First-principles data

Task: estimate the r2SCAN+U+rVV10 result for V7CoCu8O32 (Fmm2).
Answer: bulk modulus 103 GPa

Task: estimate the HSE06 result for AlInCu2Se2S2 (P1).
Answer: calculated least direct gap 1.73 eV and calculated band gap with spin-orbit coupling 1.72 eV

Q: What does r2SCAN+rVV10 give for Bi2Rh (P-1)?
A: The volume is 25.4 Å³/atom.
In the lab, Bi2Rh (P21/c) shows a volume of 24.14 Å³/atom (diffraction).

Q: What does r2SCAN give for tetragonal Cu3AsS4?
A: The magnetic moment is 0.00 μB/atom.

Task: estimate the HSE06, as a correction to r2SCAN+rVV10 result for LaKTe2(10-14) (R-3m) (remark: about 0.5 eV less on a face of like energy).
Answer: ionisation energy by HSE06 5.11 eV and electron affinity by HSE06 2.91 eV

Q: What does r2SCAN give for Cu3BiS4 (I-42m)?
A: The density is 5.42 g/cm³, the energy above competing phases is 35 meV/atom, the cohesive energy is 3.52 eV/atom and the states at Fermi level is 0.57 per eV per atom.

Q: What does r2SCAN+rVV10 give for BaKPO4 (Pnma)?
A: The shear modulus is 34 GPa and the Young's modulus is 87 GPa.

Q: What does PBEsol give for Mo2SbS2 (P21/m)?
A: The calculated band gap is 0.00 eV.

Q: What does r2SCAN give for SnCdNa2S4 (I-4)?
A: The formation energy is -0.96 eV/atom.

Q: What does r2SCAN give for Nb3TiC3 (Pm-3m)?
A: The shear modulus is 92 GPa and the Young's modulus is 248 GPa.

Q: What does r2SCAN+rVV10 give for InAsTe3 (P21/c)?
A: The shear modulus is 9 GPa and the Young's modulus is 22 GPa.

Task: estimate the r2SCAN+rVV10 result for Sr4SiAs4 (P-43n).
Answer: surface energy of the lowest termination of (001) 0.68 J/m²

Task: estimate the HSE06 result for NaGaO2 (Pna21).
Answer: calculated band gap 4.69 eV

Task: estimate the r2SCAN result for HfSc4N5 (I4/m) (spin-unpolarized).
Answer: calculated band gap 0.00 eV

Task: estimate the r2SCANh result for HfSr3O5 (I4/mcm).
Answer: calculated least direct gap 3.96 eV and density 6.00 g/cm³

Q: What does PBEsol, with the gap widened to HSE06's give for AlZn2AgO4 (I-42m) (carriers: electrons)?
A: The electronic permittivity with the gap widened to HSE06's is 4.0 and the static permittivity with the gap widened to HSE06's is 9.4.

Q: What does r2SCAN+U give for Ca3NiV12O32 (C2/m)?
A: The bulk modulus is 76 GPa.

Q: What does r2SCAN give for ZrLa2N3 (Immm)?
A: The elongation of the equilibrium shape is 1.01, the flatness of the equilibrium shape is 1.056, the share of the equilibrium shape on its main form of face is 56 %, the mean surface energy of the equilibrium shape is 0.80 J/m², the formation energy of a 5 nm particle is -1.502 eV per atom and the sphericity of the equilibrium shape is 0.84.

Q: What does r2SCAN give for K3I2Br (P-3m1)?
A: The formation energy is -1.80 eV/atom.

Task: estimate the HSE06 result for SrGeO4H2 (I-42d).
Answer: volume 11.3 Å³/atom

Task: estimate the r2SCAN+U+rVV10 (on a learned potential's structures, which DFT didn't relax again where its forces were small, with any size correction from that potential's own relaxations) result for MoAs2O7 (P21/c) (remark: here with no correction for the supercell's size).
Answer: migration barrier for O by vacancies along the easiest path 1.52 eV

Task: estimate the r2SCAN result for V4Mn3GdO12 (Im-3) (remark: the magnetic order is undecided).
Answer: magnetic moment 0.65 μB/atom

Q: What does r2SCAN+DMFT at 600 K with a fixed double counting, paramagnetic give for Mn2Ti Laves phase (double counting: fixed, kelvin: 600)?
A: The paramagnet's gap by DMFT is 0.0 eV.

Task: estimate the r2SCAN result for a native O interstitial (O_{i}) in SrBaO2 (R-3m).
Answer: binding energy of one added O atom -0.01 eV, volume that one added O atom takes up 11.6 Å³ and change of the cell's net moment with one O atom added 0.00 μB

Task: estimate the r2SCAN result for ilmenite-type NbLiO3 (gap: HSE06, wavelength: 589, thickness: 500).
Answer: calculated Kane energy of the transition across the least direct gap 0.12 eV

Task: estimate the r2SCAN+U result for ScMnBi2O6 (C2/c).
Answer: calculated band gap 1.91 eV

Task: estimate the HSE06 result for SrTa4O11 (P6322).
Answer: calculated band gap 5.10 eV

Task: estimate the r2SCAN+rVV10 result for Ca16Mg7WBi16 (P1).
Answer: formation energy -0.79 eV/atom

Q: What does r2SCAN give for ScPtSi2 (Pnma)?
A: The density is 7.25 g/cm³, the energy above competing phases is 50 meV/atom, the cohesive energy is 5.66 eV/atom and the states at Fermi level is 0.37 per eV per atom.

Task: estimate the r2SCAN result for ZnSr2AsP (Pmmn).
Answer: electronic permittivity by r2SCAN 8.67

Q: What does r2SCAN give for interstitial B (B_{i}) in Cd5HgO6 (C2/m)?
A: The volume that one added B atom takes up is 24.8 Å³ and the change of the cell's net moment with one B atom added is 0.00 μB.

Task: estimate the r2SCAN+rVV10 result for Ga4SbAs3 (P-43m).
Answer: bulk modulus 69 GPa